formula	symmetry	case	theory	remark	result	experiment
tetragonal Au4Ag3Al	No. 123	neutral Ag vacancy defect (Vac_Ag) (site 1 of 2), 32-atom supercell, referenced to the pure elements	MACE-MPA-0 (machine-learned potential)	-	formation energy E_f 0.70 eV	-
tetragonal TiRu4Al3	No. 139	neutral Ti vacancy defect (Vac_Ti), 32-atom supercell, referenced to the pure elements	PET-MAD-S 1.6 (machine-learned potential)	-	formation energy E_f 5.24 eV	-
NbCoB2	Pnma	-	r²SCAN+rVV10	-	mean atomic volume 9.4 Å3/atom	volume = 9.72 Å³/atom (diffraction)
monoclinic Ba2SrReO6	No. 12	(010) face, 6.0 Å thin film	DFT (PBEsol)	-	work function φ 2.03 eV	-
monoclinic NbVMo8Si6	No. 5	neutral Si vacancy defect (Va_Si) (next to 8 Mo, 1 Nb and 1 V), 32-atom supercell, referenced to the pure elements	TM	doubtful: it includes the strain energy of another functional's geometry	formation energy E_f 3.88 eV	-
tetragonal CaPtPdGa2	No. 119	neutral Pd vacancy defect (Vac_Pd), supercell of 25 atoms	DFT-LDA	-	density of states within about 0.4 eV of the Fermi energy 0.459 states/eV per atom	-
tetragonal Co3Pt2Al	No. 123	(110) face, 7.6 Å thin film	BLYP	-	work function φ 4.34 eV	-
monoclinic ordered HfS1.2Se0.8	No. 12	free-standing 2D crystal, layer count 1	HISS	-	calculated lowest direct bandgap 2.188 eV	-
monoclinic CdGaBiTe	No. 8	-	SevenNet-l3i5 (machine-learned potential)	-	G_H 11.92 GPa; aggregate Young's modulus Y (VRH) 32.12 GPa; elastic constant C11 52.54 GPa; elastic constant C12 28.01 GPa; elastic constant C13 24.00 GPa; elastic constant C33 57.98 GPa	-
perovskite YGaO3	No. 62	-	DFT (PBEsol)	-	calculated lowest direct bandgap 4.008 eV	-
Ti4CrCN4	R3m	neutral C interstitial, 40-atom cell	DFT (r2SCAN)	-	density of states within about 0.4 eV of the Fermi energy 0.335 states/eV per atom; spin polarisation of the electronic states near the Fermi level -6.13 %; largest atomic spin magnetic moment 2.425 Bohr magnetons	-
hexagonal CrIr3	No. 194	(0001) face, 6.4 Å thin film	DFT (PBEsol)	-	E_surf 2.87 J/m^2	-
KH2MnPO5	Pmn21	-	hybrid DFT (HSE06)	not the ground state	largest atomic spin magnetic moment 4.611 Bohr magnetons	-
monoclinic Mn2Au4Pd3	No. 12	-	PBEsol+DMFT	not the ground state	largest screened d-shell local moment in the paramagnetic phase 4.047 Bohr magnetons; maximum short-time (τ = 0) d-shell moment 4.122 Bohr magnetons	-
Au8Al	I4/mmm	(101) surface, 14.4 Å film	hybrid DFT (HSE06)	-	work function φ 4.87 eV	-
SnSi2Ge3	C2221	-	mBEEF	-	mean atomic volume 23.3 Å3/atom	-